- 1T-PtS2 (No. 164): r2SCAN+rVV10 (remark: without LO-TO splitting) ω_max(Γ) 344 cm-1; vs observed: PtS2 (P-3m1): highest zone-centre phonon = 343 cm⁻¹ (film, Raman)
- SrHfO3 (Pnma): r²SCAN binding energy per atom relative to free atoms 7.00 eV/atom
- rutile O2Ti (No. 136): B3LYP elastic constant C33 518 GPa, elastic constant C44 128 GPa, elastic constant C66 229 GPa; vs observed: C33 = 484 GPa (rutile, single crystal, 293 K), C44 = 125 GPa (rutile, single crystal, 293 K), C66 = 188.6 GPa (rutile, single crystal)
- AuIn2 (Fm-3m): LAK elastic constant C33 61.0 GPa, elastic constant C44 21.1 GPa, elastic constant C66 21.1 GPa